Compound; Space group; Case; Theory; Remark; Result; measured
4H-gallium(II) selenide; -; -; DFT-LDA; -; volume 23.8 Å³ per atom; volume = 24.41 Å³/atom (diffraction)
monoclinic Fe₃Ni₂; C2/m; -; MACE-MPA-0 (machine-learned potential); -; energy of formation 0.02 eV per atom; -
(100) orthorhombic TaWO₄ surface; Cmmm; 7.0 Å film; DFT (PBEsol); -; density of states within about 0.2 eV of the Fermi level 0.676 states/eV per atom; -
trigonal MoSSe; P-3m1; nanosheet, 2 layers; PBE0@PBE; -; ionization potential 5.13 eV; -
In2O3; C2/m; (100) surface, 12.9 Å film; r²SCAN+D3(BJ); doubtful: it includes the strain energy of another functional's geometry; surface energy 0.85 J/m²; -
(11-20) trigonal MgZn₂Te₃ surface; P3m1; 4.4 Å film; DFT (PBEsol); -; ionization potential 5.57 eV; -
HfTiGeSi3; C2; (100) surface, 4.3 Å film; DFT (PBE); -; density of states within about 0.2 eV of the Fermi level 0.524 states/eV per atom; -
MgZnW2O8; P2; neutral O interstitial, 24-atom cell; DFT (PBEsol); -; largest shift of a host atom 0.596 Å; -